At the SCAN+rVV10 level, Cs5Rb3Te4 (space group Pm) shows an average volume per atom of 49 Å³/atom.
At the PET-MAD-S 1.6 (machine-learned potential) level, ZrCoBi (space group F-43m) (+2% axial strain in the [110] direction) shows an average volume per atom of 20 Å³/atom.
According to vdW-DF3-opt2, PtPd2Cd (space group P4/mmm) has an average volume per atom of 16 Å³/atom.
According to HISS, InGaSbN (space group P4/nmm) has an average volume per atom of 20 Å³/atom.
At the PET-OMAD-S (machine-learned potential) level, SrCaAu2P2 (space group P-3m1) shows an average volume per atom of 21 Å³/atom.
According to DFT (r2SCAN), CaNbNO2 (space group P4mm) has an average volume per atom of 14 Å³/atom.
According to r2SCANh, AgHg2InS4 (space group I-42m) has an average volume per atom of 25 Å³/atom.
According to HSE12s, Al3GaS3Se3 (space group R3) has an average volume per atom of 19 Å³/atom.
Experiment gives unstrained RuSn2 (I4/mcm) a volume of 19.37 Å³/atom (diffraction). According to DFT (r2SCAN), RuSn2 (space group I4/mcm) (biaxial ε_∥ = -1%, (110) plane) has an average volume per atom of 19 Å³/atom.
According to DFT (r2SCAN), Na3CdF6 (space group R3) has an average volume per atom of 14 Å³/atom.
According to DFT (LDA), Bi2TlO4F (space group C2/m) has an average volume per atom of 14 Å³/atom.
At the DFT (PBEsol) level, Sr2LaTaO6 (space group C2/m) shows an average volume per atom of 15 Å³/atom.
At the r2SCAN+rVV10 level, SnB2TiO6 (space group R-3) (biaxial ε_∥ = +0.8%, (11-20) plane) shows an average volume per atom of 11 Å³/atom.
At the PET-OMat-S (machine-learned potential) level, TiVCo2P2 (space group P-4m2) shows an average volume per atom of 13 Å³/atom.
At the SevenNet-l3i5+D3(BJ) (machine-learned potential) level, Hg2Br3I (space group Cm) (at 1 GPa) shows an average volume per atom of 31 Å³/atom.
At the DFT (PBEsol) level, Y3CoAl3Si2 (space group P-62m) shows an average volume per atom of 18 Å³/atom.
According to DFT (PBEsol), W4TaN5 (space group P-6m2) has an average volume per atom of 10 Å³/atom.
At the r2SCAN+D3(BJ)-ATM+SOC level, ZnTeO4 (space group P2/c) (biaxial ε_∥ = +1.2%, (010) plane) shows an average volume per atom of 11 Å³/atom.
According to DFT (r2SCAN), LaScCS (space group R3m) has an average volume per atom of 19 Å³/atom.
According to hybrid DFT (HSE06), Ca3Cd2Cu2As4 (space group P-3m1) has an average volume per atom of 22 Å³/atom.
According to DFT (r2SCAN), VBiO5 (space group C2/c) (biaxial ε_∥ = +1.5%, (001) plane) has an average volume per atom of 16 Å³/atom.
According to DFT (PBEsol), TiW4 (space group I4/m) has an average volume per atom of 16 Å³/atom.
According to DFT (r2SCAN), LaYSc2Ge2O10 (space group C2) has an average volume per atom of 13 Å³/atom.
According to DFT (r2SCAN), SnSi5C6 (space group P3m1) has an average volume per atom of 11 Å³/atom.
Experimentally, unstrained MoB (I41/amd) has a volume of 10.23 Å³/atom (diffraction). According to HSEsol, orthorhombic molybdenum monoboride (biaxial ε_∥ = +3.6%, (100) plane) has an average volume per atom of 11 Å³/atom.
When ZrAu2In (Fm-3m) is measured, the volume is 19.05 Å³/atom (diffraction). At the DFT (LDA) level, ZrAu2In (space group Pmmm) shows an average volume per atom of 19 Å³/atom.
According to vdW-DF, In2AlGaS4 (space group I-42m) has an average volume per atom of 26 Å³/atom.
Measurements on Ru (P63/mmc) find a volume of 13.55 Å³/atom (diffraction). According to PET-OMAD-S (machine-learned potential), Ru (ruthenium metal) (space group Fmm2) has an average volume per atom of 13 Å³/atom.
According to DFT (PBEsol), Al2TaNbO8 (space group Immm) has an average volume per atom of 10 Å³/atom.
According to DFT (r2SCAN), Cd3SSe2 (space group P3m1) has an average volume per atom of 28 Å³/atom.
Experimentally, CsSnCl3 (Pm-3m) has a volume of 33.35 Å³/atom (diffraction). At the MACE-MPA-0 (machine-learned potential) level, CsSnCl3 (cesium trichlorostannate) (space group I4/mcm) shows an average volume per atom of 35 Å³/atom.
According to PET-OMat-S (machine-learned potential), Zn4Cu2Ga (space group I4/mmm) has an average volume per atom of 15 Å³/atom.